tetragonal CeSmO₂Cl₂ (space group P4mm, No. 99) by r²SCAN+U (remark: 4f levels left out) -> calculated least direct gap 1.44 eV
BaSi4O9 (space group P-6c2) by HSE06 -> calculated least direct gap 6.40 eV, calculated band gap with spin-orbit coupling 6.19 eV
rhombohedral Tl₃Y₃NpSe₈ (space group R3̄m, No. 166) by HSE06 -> calculated least direct gap 1.48 eV
triclinic C₃₆H₂₉N₃O₈ (space group P1, No. 1) by HSE06 -> calculated least direct gap 2.26 eV, calculated band gap with spin-orbit coupling 2.24 eV
3R-molybdenum sulfide selenide by GW (G₀W₀@r²SCAN) -> calculated least direct gap 1.96 eV, quasiparticle weight at valence top 0.74, quasiparticle weight at conduction bottom 0.76, calculated band gap with spin-orbit coupling 1.25 eV, calculated least direct gap with spin-orbit coupling 1.87 eV [lab value: MoSeS (P3m1): optical gap = 1.68 eV (film, 1 layer, photoluminescence)]
rhombohedral Ba₄Ru₃NbO₁₂ (space group R3̄m, No. 166) by HSE06 -> calculated least direct gap 1.41 eV
triclinic C₉H₁₁NOS (space group P1̄, No. 2) by HSE06 -> calculated least direct gap 4.38 eV, calculated band gap with spin-orbit coupling 4.29 eV
orthorhombic Sr₂PuS₄ (space group Pbam, No. 55) by HSE06 -> calculated least direct gap 1.74 eV
orthorhombic Sr₅(BO₃)₃Br (space group C222₁, No. 20) by HSE06 -> calculated least direct gap 5.75 eV, calculated band gap with spin-orbit coupling 5.63 eV
monoclinic C₁₅H₇BBr₄F₂N₂ (space group C2/c, No. 15) by HSE06 -> calculated least direct gap 2.22 eV, calculated band gap with spin-orbit coupling 2.22 eV
FeC6O2N6H8 (space group C2/m) by r²SCAN+rVV10 -> calculated least direct gap 1.12 eV
triclinic PtAuF₆ (space group P1̄, No. 2) by HSE06 -> calculated least direct gap 2.39 eV, calculated band gap with spin-orbit coupling 2.30 eV
monoclinic manganese tungstate (space group P2₁/c, No. 14) by HSE06 -> calculated least direct gap 0.84 eV, calculated band gap with spin-orbit coupling 0.83 eV
AgMgF3 (space group R-3c) by HSE06 -> calculated least direct gap 4.70 eV, calculated band gap with spin-orbit coupling 4.14 eV, calculated least direct gap with spin-orbit coupling 4.50 eV
triclinic C₉H₁₁ClFNPd (space group P1̄, No. 2) by HSE06 -> calculated least direct gap 4.23 eV, calculated band gap with spin-orbit coupling 4.14 eV
orthorhombic La₂BiAsO₆ (space group Cmc2₁, No. 36) by r²SCAN -> calculated least direct gap 2.95 eV, calculated band gap with spin-orbit coupling 2.59 eV